DFT results

GaAl2N3 in Immm, uniaxial strain ε = -2.4% along [010]
functional: r2SCAN
volume: 9 Å^3/atom

ordered RhZn0.5Mg0.5 in P4/mmm
functional: HSE06
volume: 14 Å^3/atom

Ba2CuO2I in R-3m
functional: r2SCAN
volume: 28 Å^3/atom
experiment: Ba2CuO2I (P21/m): volume 28.10 Å³/atom (diffraction)

Sr3CaO4 in Pm-3m, -1% uniaxial strain along [001]
functional: r2SCAN
volume: 16 Å^3/atom

YPd4Ag in F-43m
functional: GAM
volume: 19 Å^3/atom

ZnAlAsO in Pca21
functional: r²SCAN+D3(BJ)
volume: 16 Å^3/atom

AlB2N3 in Imm2, external pressure of 8 GPa
functional: rSCAN
volume: 7 Å^3/atom

Zr4CN in Cmmm, biaxially strained by +2% in the (010) plane
functional: TM
volume: 17 Å^3/atom

Ga2AlP2As in Cm
functional: LDA
volume: 21 Å^3/atom

H3SBr in R3m, uniaxial strain ε = +1.5% along [1-100]
functional: HSE06+D3
volume: 16 Å^3/atom

Sr4ZnCdBi4 in Cm, biaxially strained by +1.2% in the (001) plane
functional: MACE-MPA-0 (machine-learned potential)
volume: 35 Å^3/atom

Y3RuAu2 in P4/mmm
functional: HSE06
volume: 22 Å^3/atom

Sn3S2Se4 in P3m1
functional: rVV10
volume: 26 Å^3/atom

Hf2SnS2Se4 in P3m1
functional: rVV10
volume: 25 Å^3/atom

alpha′-Ag3In in Pm-3m, uniaxial strain ε = -1% along [111]
functional: r2SCAN
remark: doubtful: the k-mesh, or the interpolation on it, may be too coarse
volume: 18 Å^3/atom
experiment: unstrained Ag3In (Pm-3m): volume 17.79 Å³/atom (diffraction)

Ga2AlBSb4 in P3m1
functional: rev-vdW-DF2
volume: 27 Å^3/atom